First-principles data

Formula  Symmetry  System  experiment  Method  Remark  Result
PbZrO3 (lead zirconate)  Amm2, #38  biaxially strained by +2% in the (001) plane, cell otherwise fixed  -  DFT-LDA  -  orientationally averaged effective hole mass (harmonic average) 0.585 mₑ; E(ε) − E(0) 12.51 meV per atom; average in-plane stress (tensile positive) 6.817 GPa
Si5C3Ge2  Imm2, #44  (001) biaxial strain, ε = +1%  -  r²SCAN  -  distance from Ge to its farthest first-shell neighbor 2.332 Å; out-of-plane strain ε_⊥ for the (001) orientation -0.799 %
ordered Zr0.5Ti0.5O2  Cmmm, #65  -  Zr0.5Ti0.5O2 (alloy, Pbcn): band gap = 3.65 eV (diffuse reflectance at room temperature)  r²SCAN  -  calculated band gap E_g 2.39 eV
ordered Ge0.125Si0.875C  P3m1, #156  -  -  GGA-PBEsol  -  orientationally averaged effective hole mass (harmonic average) 0.619 mₑ
Fe2CoPd  P4/mmm  -3.6% biaxial strain in the (001) plane, other dimensions held  -  GGA-PBE  -  net magnetization 1.85 μB per atom
W6Ag  Fmmm, #69  (100) biaxial strain, ε = -1.6%  -  EAM (force field)  -  E(ε) − E(0) 11.65 meV per atom; average in-plane stress (tensile positive) -7.227 GPa
Ir2NiSi6  Immm, #71  -  -  DFT-LDA  -  mean atomic volume 14.3 A^3/atom
BiNbC2  P63mc  -  -  PET-OMAD-S+D3(BJ) (machine-learned potential)  doubtful: it relaxed to a cell whose proportions differ from the given one's by over 8%  formation energy 0.89 eV per atom